Formula  Space group  System  Theory  Remark  Result  experiment
YAlB2N4  P3m1  -  HSE06@PBE  -  computed band-gap energy 2.05 eV  -
rhombohedral Al4C3  -  +4.5% biaxial strain parallel to (0001)  GGA-PBE  -  out-of-plane strain ε⊥ for the (0001) orientation -1.262 %  -
BiSbSe2Te  -  two-dimensional structure, both in-plane lattice constants changed by -2%  GGA-PBEsol  -  EA 4.47 eV  -
SiZrO4  I-4m2, tetragonal  (001) plane strained biaxially by -3.6%, remaining dimensions unchanged  GGA-PBE  without LO-TO splitting  top zone-centre optical mode 855 cm⁻¹  unstrained SiZrO4 (zircon, tetragonal, I41/amd): highest zone-centre phonon 1008 cm⁻¹ (Raman spectroscopy)
MnCr2O4  F-43m, cubic  +2% biaxial strain parallel to (001)  SevenNet-0 (machine-learned potential)  -  atomic volume 11.4 A^3/atom  unstrained MnCr2O4 (Fd-3m): volume 10.72 Å³/atom (diffraction)
ZrWSSe3  P3m1, trigonal  -  PBE+D3(BJ)  -  ρ 7.088 g cm⁻³; mean nearest-neighbour distance 2.572 Å; unit cell dimension a 3.420 Å; unit cell dimension c 12.59 Å; mean distance between the zirconium site and the 6 closest atoms 2.648 Å  -
α-Na2Ti3Cl8  -  -  r2SCAN+rVV10  doubtful: it includes the strain energy of another functional's geometry  formation energy -1.88 eV per atom  -
HfTaMoC3  P-3m1, trigonal  0% unlike-species pairs, P-3m1 ordering  r²SCAN  -  atomic volume 11.3 A^3/atom  -
S  C2/m, monoclinic  pressurized to 4.5 GPa  LAK  -  computed band-gap energy 0.00 eV  S (Fddd) at ambient pressure: band gap 2.65 eV (298 K)
MoCrO6  Amm2  +0.75% biaxial strain in the (001) plane  r²SCAN  -  direction-averaged hole mass mh (harmonic mean) 1.535 m_e; energy relative to the unstrained structure 0.746 meV per atom; average in-plane stress (tensile positive) 1.297 GPa  -
AsAl2B3N6  Amm2, orthorhombic  -  PBE+D3(BJ)  -  density of states N(E) averaged over approximately EF ± 0.4 eV 0.282 states/eV per atom  -
Ga2TaNbN4  P3m1, trigonal  10% unlike-species pairs, P3m1 ordering  GGA-PBE  -  computed band-gap energy 0.00 eV  -
VO  I4/mmm, tetragonal  pressurized to 4 GPa  GGA-PBE  -  atomic volume 9.5 A^3/atom  VO (Fm-3m) at ambient pressure: volume 8.57 Å³/atom (diffraction)
cubic Rb2SnBr6  -  +3% biaxial strain parallel to (110)  DFT-LDA  -  atomic volume 31.1 A^3/atom  -
In8P3As5  Pm, monoclinic  46% unlike-species pairs, Pm ordering  LAK  -  direction-averaged hole mass mh (harmonic mean) 0.153 m_e  -
TiNbRu2  Fm-3m, cubic  -  MACE-MPA-0 (machine-learned potential)  without LO-TO splitting  top zone-centre optical mode 224 cm⁻¹  -
Bi2S3  -  two-dimensional structure  PBE0@PBE  -  computed band-gap energy 2.31 eV  -
SiSn  P3m1, trigonal  -1.5% biaxial strain parallel to (0001)  GGA-PBE  -  unit cell dimension a 4.221 Å; unit cell dimension c 14.09 Å; ρ 4.484 g cm⁻³; mean nearest-neighbour distance 2.537 Å; d_min(Sn–first shell) 2.599 Å; longest center-to-vertex distance in the Sn coordination polyhedron 2.873 Å  -
NaLiBi2O6  R3, rhombohedral  -  r²SCAN  doubtful: it includes the strain energy of another functional's geometry  formation energy -1.29 eV per atom  -
SnTe2  Fd-3m  -1.5% biaxial strain in the (001) plane  PBE+D3(BJ)  -  atomic volume 31.3 A^3/atom  -
Ga3Ni3P4Cl4  Imm2, orthorhombic  -  GGA-PBE  -  formation energy -0.40 eV per atom  -
ZrTi2V2N5  Immm  -  GGA-PBE  -  formation energy -1.39 eV per atom  -
HgBe3S2Se2  Pmm2, orthorhombic  +1% biaxial strain parallel to (010)  r²SCAN  -  computed band-gap energy 1.82 eV  -
antifluorite K2Se  -  +1.5% biaxial strain parallel to (001)  DFT-LDA  -  energy relative to the unstrained structure 1.795 meV per atom; average in-plane stress (tensile positive) 0.546 GPa  -